Calculated properties

We ran r2SCAN+rVV10 on ordered HgTe0.8S0.2 (#160) and found that its volume is 33 Å³/atom.
We ran r²SCAN on LaZrN2 (R-3m) and found that its volume is 15 Å³/atom.
When the lanthanum tin oxide LaSnO (#129) is calculated with r²SCAN, the volume is 24 Å³/atom.
In the lab, Al (Fm-3m) shows a volume of 16.41 Å³/atom (diffraction). When aluminum (#225) is calculated with r²SCAN, the volume is 16 Å³/atom.
In the lab, AgNb3O8 (Ibam) shows a volume of 11.16 Å³/atom (diffraction). When the silver niobium oxide AgNb3O8 (#14) is calculated with r²SCAN, the volume is 13 Å³/atom.
We ran r²SCAN on Ta5NbC4 (C2/m) and found that its volume is 13 Å³/atom.
When the lanthanum hafnium oxide La4Hf3O12 (#148) is calculated with r²SCAN, the volume is 14 Å³/atom.
In the lab, ZnGeP2 (I-42d) shows a volume of 20.05 Å³/atom (diffraction). We ran HSEsol on chalcopyrite zinc germanium phosphide (#122) and found that its volume is 20 Å³/atom.